Calculations on Nb2MoO8 [Cmm2] with r2SCAN+rVV10 yield a magnetic moment of 0.00 μB/atom.
Calculations on CrY₂O₆ [P4₂/nnm] with r²SCAN yield a shear elastic modulus of 24.7 GPa and an elastic modulus (E) of 69.9 GPa.
Calculations on Pd₃Ni₅O₁₂ [R3] with r2SCAN+U yield an average volume per atom of 10.0 Å^3/atom.
Calculations on MgCu₂Te₂ [P3̄m1] with HSE06+D3 yield an average volume per atom of 20.6 Å^3/atom.
Calculations on Sc₂SrSe₄ [P2/m] with r2SCAN+rVV10 yield a κ_lat along the a axis at 300 K from the phonon Boltzmann equation in r2SCAN of 4.42 W/m-K, a κ_lat,b (300 K, BTE, r2SCAN) of 5.65 W/m-K, a lattice thermal conductivity κL in the c direction at 300 K from the phonon BTE with the r2SCAN functional of 3.12 W/m-K, a phonon mean-free-path at a normalised accumulated thermal conductivity of 0.5 at 300 K (Peierls–Boltzmann equation, r²SCAN) of 21.0 nm, an isotopically pure average lattice thermal conductivity at 300 K (r2SCAN, BTE) of 4.36 W/m-K and a four-phonon (4ph) share of scattering among the phonons responsible for heat transport at 300 K from the Peierls–Boltzmann equation in r2SCAN of 5.0 %.
With PBEsol, we obtain for CdIr₄Hf₂Mg [I4₁/amd] an average volume per atom of 16.1 Å^3/atom.
Calculations on ordered Sc₁.₅Al₀.₅N [P6₃/mmc] with r2SCAN, for the best-conducting or the mean polarisation (remark: above a zero of ε1 at 1.73 eV that is too damped to count) yield a lowest plasmon energy for the most conductive or the average polarisation of 13.42 eV.
Calculations on Tc₂Mo₃Si₃ [I4/m] with r²SCAN yield an E_compound − E_competing phases of 25 meV/atom and a total density of states (TDOS) at EF of 0.80 per eV per atom.
With r²SCAN, we obtain for a (112̄2)-oriented surface of SnGeSiO₆ [P312] a surface energy σ of 1.66 J/m2.
With r²SCAN, we obtain for a (101̄3)-oriented surface of HgAu₃ [P6₃/mmc] a work function Φ of 4.79 eV.
With r²SCAN, we obtain for beryllium iodide (BeI₂) [Pna2₁] a shear elastic modulus of 11 GPa and an elastic modulus (E) of 26 GPa.
Calculations on technetium ditelluride (TcTe₂) [C2/m] with vdW-DF3-opt2 yield a largest atomic magnetic moment of 0.55 μ_B, a volume magnetization μ0M of 0.00 T, a spin polarization ratio at the Fermi energy (absolute value) of 0.00 % and an E(lowest non-FM order) − E(FM) of -12 meV per magnetic atom.
With r²SCAN, we obtain for ReW₃Sc [R3m] (remark: with spin-orbit coupling) an E_compound − E_competing phases of 122 meV/atom.
With PBEsol, we obtain for a (131)-oriented surface of TaZr₃LiN₆ [C2] a surface energy σ of 1.28 J/m2.
Calculations on Zn7GaCrSn3ON11 [Pmn21] (gap: HSE06, wavelength: 193, period: 100, width: 30, height: 150) with r2SCAN with the gap of HSE06, with independent particles yield a real part of the film's complex refractive index at 193 nm of 2.24 and an extinction coefficient κ of the film at a wavelength of 193 nm of 1.16.
Calculations on YMg3Hf12C4N12 [Im-3m] with r²SCAN yield a density of 11.11 g/cm3, an E_compound − E_competing phases of 16 meV/atom, a cohesion energy of 7.08 eV atom⁻¹ and a total density of states (TDOS) at EF of 0.13 per eV per atom.
Calculations on PbRaF₆ [R3̄] with r²SCAN yield a shear elastic modulus of 22 GPa and an elastic modulus (E) of 56 GPa.
Calculations on Ta₂Te₃ [C2/m] with r²SCAN yield a spin polarization of the current (negative for minority spin) of 0.00 %, a minimum plasma frequency over all directions of 1.37 eV, a maximum plasma frequency (r2SCAN) of 2.06 eV, a ρ0λ of 45.1 10⁻¹⁶ Ω m², a ρ0λ along the optimal transport axis of 33.2 10⁻¹⁶ Ω m² and a product of bulk resistivity and mean free path along the least favourable axis of 68.1 10⁻¹⁶ Ω m².
Calculations on Ni₂SrSi [R3̄m] with r²SCAN yield a shear elastic modulus of 38 GPa and an elastic modulus (E) of 100 GPa.
Calculations on Hg₅S₄O₁₄ [C2] with HSE06 yield a theoretical bandgap energy of 3.40 eV.
With r2SCAN+rVV10, we obtain for Cu₄Pd₄Ba₅ [Pmma] an average volume per atom of 26.0 Å^3/atom.
With HSE06, we obtain for Y₄BaGe₃Si₂O₁₇ [P2₁/m] a ΔEf of -2.92 eV atom⁻¹.
With HSE06+D3, we obtain for germanium monotelluride (GeTe) [Cmc2₁] a HSE06 differential Raman cross section per unit volume of the most intense peak above 50 cm⁻¹ of 103369 10⁻⁹ per cm and steradian, a sum of HSE06 scattering efficiencies of all Raman peaks above 50 cm⁻¹ excluding longitudinal optical phonons of 299352 10⁻⁹ per cm and steradian, a strongest-peak-to-total Raman area ratio A_peak/A_total (HSE06) of 35 % and a maximum phonon frequency ω_max at Γ (HSE06, no NAC) of 185 cm⁻¹. When GeTe (rhombohedral, R3m) is measured, the highest zone-centre phonon is 140 cm⁻¹ (A1 mode, Raman).
With HSE06, we obtain for titanium(IV) pyrophosphate (TiP₂O₇) [Pc] a theoretical Eg (direct) of 5.40 eV.
Calculations on ScRh3O6 [R3] with r²SCAN yield a density of 6.87 g/cm3, an E_compound − E_competing phases of 29 meV/atom and a cohesion energy of 5.33 eV atom⁻¹.
Calculations on potassium chromium trifluoride (KCrF₃) [Pnma] with HSE06 yield an average volume per atom of 15.0 Å^3/atom. Experiment gives KCrF3 (I4/mcm) a volume of 14.69 Å³/atom (diffraction).
Calculations on the (112) surface of Mn3Cu2As3 [I4/mmm] with r²SCAN yield a work function Φ of 4.50 eV.
With HSE06, we obtain for AgScV2Te4 [Pmna] a theoretical bandgap energy of 1.24 eV.
Calculations on a (103)-oriented surface of Be₂Cu [I4/mmm] with r²SCAN yield a work function Φ of 5.18 eV.
With r²SCAN, we obtain for rock-salt gallium(III) nitride [Fm3̄m] a shear elastic modulus of 163 GPa and an elastic modulus (E) of 400 GPa. Measurements on GaN (P63mc) find a shear modulus of 123 GPa (isotropic average of measured elastic constants) and a Young's modulus of 323 GPa (single crystal, 298 K).
Calculations on Ruddlesden-Popper Ti₂Ca₃O₇ with HSEsol yield a theoretical Eg (direct) of 4.11 eV, a density of 3.93 g/cm3 and an E_compound − E_competing phases of 7 meV/atom. Experimentally, it has a band gap of 3.94 eV (single crystal, 300 K, optical absorption) and a density of 3.75 g/cm³ (annealed at 1200 C).
With r2SCAN+rVV10, we obtain for GaAu [Pnma] a ΔEf of -0.21 eV atom⁻¹.